First-principles data

## MgCd2BeS4 (Pm)
RS-DDH results
computed band gap: 3.47 eV

## monoclinic HgAsOSe (C2)
WC results
computed band gap: 0.62 eV

## tetragonal Ag₂HgSnTe₄ (I-42m, tetragonal)
r2SCAN+rVV10 results
computed band gap: 0.00 eV

## cubic Mn<sub>2</sub>CoGa (F-43m), +2.4% biaxial strain in the (111) plane
HSE06 hybrid DFT results
computed band gap: 0.00 eV
measured: unstrained Mn2CoGa (F-43m): band gap = 0 eV (metallic, no gap)

## cubic NbNiCuAl (F-43m), on the lattice of ZrNiCuAl
DFT (PBEsol) results
computed band gap: 0.00 eV

## cubic ScNbW<sub>4</sub> (F-43m), on the lattice of ScZrW4
SCAN results
computed band gap: 0.00 eV

## trigonal NiCuSn<sub>2</sub> (P-3m1)
HISS results
computed band gap: 0.00 eV

## rhombohedral zinc silicon nitride (R3m)
DFT (PBEsol) results
computed band gap: 0.73 eV